Computed values

In2NaKTe4 in I422
functional: DFT (r2SCAN)
heat of formation: -0.8 eV per atom

FeKO2 in I-42d
functional: r2SCAN+rVV10
max. atomic moment: 3.49 μ_B
saturation magnetic polarisation Js: 0.00 T
lowest energy among non-FM spin configurations, referenced to FM: -443 meV per magnetic atom
lab value: FeKO2 (Pbca): ordered moment 3.91 μB (for Fe)

YCa2SbO6 in R-3
functional: hybrid DFT (HSE06)
heat of formation: -2.7 eV per atom

A15 IrV3
functional: DFT-PBE
average volume per atom: 14 A^3/atom
lab value: volume 13.70 Å³/atom (diffraction)

Sn2SrSe4 in Cmc21
functional: DFT-PBE
magnetic moment: 0.0 μB per atom

ScBiO3 in R3c
functional: DFT (r2SCAN)
heat of formation: -2.5 eV per atom

Cs2YbCl4 in I4/mmm
functional: hybrid DFT (HSE06)
computed smallest direct gap: 2.83 eV

RbVSe2 in Fddd
functional: DFT-PBEsol
remark: the magnetic order is undecided
max. atomic moment: 0.37 μ_B
saturation magnetic polarisation Js: 0.00 T
abs(P(EF)): 0.0 %
lowest energy among non-FM spin configurations, referenced to FM: 0.0 meV per magnetic atom

TiHf3O8 in I-42m
functional: r2SCANh
magnetic moment: 0.0 μB per atom

ThPa2Hf2P5 in P63/mmc
functional: DFT (r2SCAN)
average volume per atom: 21 A^3/atom

BeLi4N2 in Immm
functional: hybrid DFT (HSE06)
computed smallest direct gap: 2.58 eV

LiScSi2O6 in C2/c
functional: DFT (r2SCAN)
density: 3.07 g/cm^3
decomposition energy ΔEd (compound minus competing phases): -5 meV per atom
cohesive energy of the solid: 6.37 eV per atom

BeZrN2 in P21/c
functional: DFT-PBE
density: 4.57 g/cm^3
cohesive energy of the solid: 6.36 eV per atom

As8S9Cl2 in P1
functional: r2SCAN+D4
computed smallest direct gap: 1.74 eV

MnO in P-43m
functional: r2SCAN+U
density: 3.53 g/cm^3
decomposition energy ΔEd (compound minus competing phases): 466 meV per atom
lab value: MnO (rocksalt, Fm-3m): density 5.45 g/cm³

filled β-cristobalite-type TaCsN2 in Fd-3m
functional: DFT-PBE
magnetic moment: 0.0 μB per atom

Bi4OsBr2 in I4/m
functional: DFT-PBE
density: 7.65 g/cm^3
decomposition energy ΔEd (compound minus competing phases): 75 meV per atom
cohesive energy of the solid: 3.26 eV per atom

SiIF7 in P-1
functional: r2SCAN+D4
magnetic moment: 0.0 μB per atom

Na2ThTeO6 in P21
functional: DFT (r2SCAN)
computed bandgap: 3.8 eV

Tc2SrNaO6 in I-42m
functional: DFT (r2SCAN)
average volume per atom: 12 A^3/atom

MnNaF3 in R3m
functional: r2SCAN+U
magnetization allowing for noncollinear spins: 0.00 T
resultant moment per magnetic site with spin orientations relaxed: 0.00 μ_B

Ni13O14 in R-3
functional: r2SCAN+U
magnetic moment: 0.0 μB per atom

CdNi2Mg5Sm2 in C2/m
functional: DFT-PBEsol
average volume per atom: 21 A^3/atom

Cr2O3F in P1
functional: r2SCAN+U
heat of formation: -2.3 eV per atom